Calculations on monoclinic HfTaN3 (C2/m) with DFT (r2SCAN) yield an average volume per atom of 13.9 Å³/atom. With r²SCAN+rVV10, we obtain for orthorhombic aluminum arsenate (Cmmm) an average volume per atom of 8.9 Å³/atom. In experiments on AlAsO4 (P3121), the volume is 13.66 Å³/atom (diffraction). With DFT (r2SCAN), we obtain for hexagonal Ag3AlGe2 (P63/mmc) an average volume per atom of 17.4 Å³/atom. Calculations on Bi2RuO5 (P-1) with r²SCAN+rVV10 yield an average volume per atom of 14.4 Å³/atom.